| compound | space group | system | method | remark | result | experiment |
|---|---|---|---|---|---|---|
| N1 Sb1 Te1 | #14 | biaxial ε∥ = +2%, (001) plane | HSE06+D3(BJ) | - | volume 33.4 Å³ per atom | - |
| Bi1 Cu2 La1 O2 Se2 | #99 | +1.5% (100) biaxial strain, out-of-plane dimension fixed | rMS-RPBEl | - | elastic strain energy 3.405 meV/atom; mean in-plane stress σ∥ (positive = tensile) 2.472 GPa | - |
| Ga1 Hf4 In1 Nb4 | #65 | - | HSE | - | formation enthalpy -0.17 eV atom⁻¹ | - |
| Ga2 Mg6 Sr1 | #123 | - | GGA-PBEsol | - | bulk modulus B 41 GPa | - |
| Pb4 S1 Se2 Te1 | #65 | - | MN12-SX | - | calculated bandgap energy 1.04 eV | - |
| stannite Cu2ZnSiTe4 | #121 | - | optB88-vdW | - | frequency of the lowest Γ-point optical mode (negative values denote imaginary frequencies) 52.49 cm^-1 | - |
| La1 Mn1 O6 Sb1 | #149 | -3% (10-10) biaxial strain, out-of-plane dimension fixed | MACE-MPA-0 (machine-learned potential) | - | elastic strain energy 23.96 meV/atom; mean in-plane stress σ∥ (positive = tensile) -10.07 GPa | - |
| Ni1 Pt1 Te4 | #10 | - | vdW-DF-cx | - | formation enthalpy -0.31 eV atom⁻¹ | - |
| Cl6 K1 Pb2 Tl1 | #146 | biaxial ε∥ = +1%, (10-10) plane | GGA-PBEsol | - | low-frequency dielectric constant 17.3 | - |
| As2 In7 P2 Sb3 | #160 | - | PET-OMat-S (machine-learned potential) | - | Hill-averaged shear modulus GH 21.09 GPa; isotropic Young's modulus in the Voigt–Reuss–Hill (VRH) scheme 54.34 GPa; second-order elastic constant C11 74.56 GPa; second-order elastic constant C12 28.06 GPa; second-order elastic constant C13 23.44 GPa; second-order elastic constant C33 85.78 GPa | - |
| Ga1 La1 Y1 Zn1 | #44 | - | HSE | - | mean density of states in a window of roughly ±0.4 eV centred on EF 0.575 states/eV per atom | - |
| Fe1 In1 | #191 | - | HISS | - | mean density of states in a window of roughly ±0.2 eV centred on EF 0.333 states/eV per atom; spin polarization P close to the Fermi level -27.74 %; maximum local spin moment 2.971 μ_B | - |
| tetradymite-type Bi2Se2Te | - | biaxial ε∥ = -0.75%, (0001) plane | rVV10 | - | calculated min. direct gap 0.485 eV | unstrained Bi2Se2Te (alloy, R-3m): band gap 0.25 eV (ARPES at 10-80 K) |
| Be1 Co3 Ta2 | #166 | - | GGA-PBEsol | without LO-TO splitting | highest optical phonon frequency at Γ 568 cm^-1 | - |
| tricopper silicide | #194 | - | DFT-LDA | - | mean density of states in a window of roughly ±0.2 eV centred on EF 0.259 states/eV per atom | - |
| indium monoantimonide-IV | #63 | - | r²SCAN | - | frequency of the lowest Γ-point optical mode (negative values denote imaginary frequencies) 17.00 cm^-1 | - |